Q: What does DFT-r2SCAN give for Co2Ir (P-6m2) (remark: not the ground state; doubtful)?
A: The formation enthalpy is 0.0 eV/atom.

Task: estimate the DFT-PBEsol result for HgZn2SSe2 (Imm2).
Answer: volume 23 Å3/atom

Task: estimate the PET-OMat-S (machine-learned potential) result for Na6In2As3P (Cm).
Answer: formation enthalpy -0.4 eV/atom

Q: What does DFT-r2SCAN give for calcium molybdenum oxide (CaMo2O5) (P21/m) (remark: without LO-TO splitting)?
A: The ω_max(Γ) is 852 cm-1.

Task: estimate the DFT-r2SCAN result for cadmium(II) sulfide (CdS) (P63mc).
Answer: computed minimum direct band gap 1.563 eV
In experiments on CdS (sphalerite, F-43m), the band gap is 2.4 eV.

Q: What does HSE12 give for Ta2Sn2S7Se (P3m1)?
A: The computed band gap is 0.0 eV.

Q: What does DFT-r2SCAN give for niobium vanadium nitride (Nb2V4N3) (C2)?
A: The volume is 11 Å3/atom.

Task: estimate the DFT-HSE06 result for magnesium sulphate (MgSO4) (I-4) (under uniaxial strain of +0.5% in the [001] direction).
Answer: computed minimum direct band gap 7.427 eV, strain energy -0.020 meV/atom and applied uniaxial stress (σ > 0 for tension) 0.136 GPa

Q: What does BEEF-vdW give for Ga3BN2P2 (P-4m2)?
A: The volume is 14 Å3/atom.

Q: What does MACE-MPA-0 (machine-learned potential) give for Rb2PbSe2O8 (R-3m)?
A: The lowest optical-branch frequency at the BZ center (negative for an imaginary mode) is 16.88 cm-1.

Task: estimate the DFT-PBEsol result for ZnTe (F-43m).
Answer: Tr(κL)/3 at 300 K 22.72 W m-1 K-1 and directionally averaged lattice thermal conductivity at 300 K without isotope scattering 23.99 W m-1 K-1
As measured, it has a thermal conductivity of 0.18 W/(cm K) (300 K, lattice part).

Task: estimate the DFT-HSE06 result for CsRb2Au3 intermetallic (P4/mmm).
Answer: computed band gap 0.6 eV

Q: What does DFT (LDA) give for chalcopyrite magnesium silicon arsenide (I-42d) (biaxially strained by +3% in the (001) plane)?
A: The lowest optical-branch frequency at the BZ center (negative for an imaginary mode) is 76.06 cm-1.

Task: estimate the mBEEF result for In4Sb3Bi (P-43m).
Answer: volume 36 Å3/atom

Q: What does PET-OMat-S (machine-learned potential) give for ordered Hf0.5Zr1.5In (P-3m1) (remark: without LO-TO splitting)?
A: The ω_max(Γ) is 192 cm-1.

Q: What does PET-OMat-S (machine-learned potential) give for magnesium beryllium cadmium sulfide (Mg2BeCdS4) (R3m)?
A: The shear modulus (VRH average) is 19.87 GPa, the E_VRH is 53.58 GPa, the C11 is 82.95 GPa, the C12 is 45.31 GPa, the C13 is 39.35 GPa and the C33 is 120.9 GPa.

Q: What does r2SCAN+rVV10 give for strontium gold arsenide (SrAuAs) (P63/mmc)?
A: The volume is 24 Å3/atom.

Task: estimate the DFT-HSE06 result for CsKRb2Mg4P4 (I4mm) (biaxially strained by -1% in the (100) plane).
Answer: computed minimum direct band gap 2.442 eV

Task: estimate the DFT-r2SCAN result for cobalt gallium selenide (CoGa2Se4) (I-42m) (biaxially strained by +1.5% in the (001) plane).
Answer: volume 24 Å3/atom

Task: estimate the DFT-HSE06 result for magnesium dichloride (MgCl2) (P42/mnm).
Answer: volume 22 Å3/atom
In the lab, MgCl2 (P-3m1) shows a volume of 22.68 Å³/atom (diffraction).

Q: What does LAK give for MoPtNi2 intermetallic (I4/mmm)?
A: The volume is 13 Å3/atom.

Q: What does DFT-HSE06 give for potassium magnesium cadmium phosphide (KMg2Cd2P3) (R-3m)?
A: The formation enthalpy is -0.5 eV/atom.

Q: What does DFT-PBEsol give for Ta3Mo4 intermetallic (R3m)?
A: The computed band gap is 0.0 eV.

Q: What does PET-OMAD-S+D3(BJ) (machine-learned potential) give for zinc lead telluride (Zn2Pb3Te5) (I-4m2)?
A: The formation enthalpy is 0.0 eV/atom.

Q: What does N12 give for chalcopyrite zinc germanium dinitride (biaxially strained by -0.5% in the (001) plane)?
A: The volume is 11 Å3/atom.
In experiments on unstrained ZnGeN2 (Pna21), the volume is 11.40 Å³/atom (diffraction).

Q: What does rev-vdW-DF2 give for ZrHfSe2Te2 (P2/m)?
A: The lowest optical-branch frequency at the BZ center (negative for an imaginary mode) is 58.84 cm-1.

Q: What does DFT-r2SCAN give for Pt2CoNiCu2Al4 (Cm)?
A: The Ni–neighbour distance averaged over the 11 closest atoms is 2.580 Å and the Co–neighbour distance averaged over the 11 closest atoms is 2.562 Å.

Task: estimate the MACE-MPA-0 (machine-learned potential) result for cesium sodium cadmium oxide (CsNaCdO2) (C2/m).
Answer: lowest optical-branch frequency at the BZ center (negative for an imaginary mode) 16.52 cm-1

Task: estimate the optPBE-vdW result for strontium lanthanum silver arsenide (SrLaAg2As2) (P-3m1).
Answer: computed band gap 0.0 eV

Task: estimate the PET-OMat-S (machine-learned potential) result for SrLaCu2As2 (P-3m1).
Answer: shear modulus (VRH average) 45.41 GPa, E_VRH 111.6 GPa, C11 146.1 GPa, C12 39.50 GPa, C13 38.83 GPa and C33 100.9 GPa

Task: estimate the DFT-PBEsol result for Be2Cd3STe4 (Imm2) (at 6 GPa) (remark: doubtful).
Answer: ⟨ε∞⟩ 8.400 and orientationally averaged refractive index in the long-wavelength limit 2.898

Q: What does DFT-HSE06 give for rubidium lithium mercury fluoride (RbLiHgF6) (P312)?
A: The computed band gap is 0.0 eV.